Calculated properties

Formula	Space group	Case	Functional	Volume per atom [Å^3/atom]	experiment
HgZnSe2	P3m1	+1.6% biaxial strain in the (10-10) plane	PBE	27.4	-
Ga4ScAlN6	Cm	-2.4% uniaxial strain along [001]	r²SCAN	11.6	-
Ti<sub>2</sub>HfPb<sub>3</sub>O<sub>9</sub>	P4/mmm, #123	-	r²SCAN	12.9	-
ordered ZnS<sub>0.5</sub>Se<sub>0.5</sub>	Pmn2<sub>1</sub>, #31	+0.8% equibiaxial strain in (010)	vdW-DF-cx	21.8	-
AlInNSb	R3m, #160	-2% equibiaxial strain in (0001)	MACE-MPA-0 (machine-learned potential)	21.6	-
GeFe2O4	Fd-3m	+0.75% biaxial strain in the (111) plane	PBEsol	10.4	unstrained GeFe2O4 (Fd-3m): volume = 10.63 Å³/atom (diffraction)
LiNbO3-type magnesium titanium trioxide	R3c, #161	-	PBE	10.5	MgTiO3 (R-3): volume = 10.25 Å³/atom (diffraction)
boron nitride	P-6m2, #187	at 8 GPa	rVV10	8.0	BN (F-43m) at ambient pressure: volume = 5.91 Å³/atom (diffraction)
gamma titanium monoaluminide	-	at 9 GPa	PET-OMAD-S (machine-learned potential)	14.7	-
ordered Hf<sub>0.5</sub>Zr<sub>0.5</sub>O<sub>2</sub>	P-4m2, #115	+0.5% equibiaxial strain in (001)	PBEsol	11.0	-
Mn	I4/mmm	at 6 GPa	LDA	9.9	Mn (I-43m) at ambient pressure: volume = 12.20 Å³/atom (diffraction)
WCrN	P4/nmm	+1% uniaxial strain along [110]	PBEsol	10.5	-
ordered W<sub>0.75</sub>Mo<sub>0.25</sub>S<sub>0.5</sub>Te<sub>1.5</sub>	Pm, #6	-1.2% uniaxial strain parallel to [100]	rev-vdW-DF2	24.2	-
ordered PbTe<sub>0.5</sub>Se<sub>0.25</sub>S<sub>0.25</sub>	Cm, #8	-	PBEsol	29.4	-
Pt<sub>3</sub>Zn<sub>3</sub>Si<sub>2</sub>	Pmmm, #47	-	PBEsol	14.0	-
ZnCo	P-6m2, #187	+0.75% equibiaxial strain in (0001)	PBEsol	11.7	-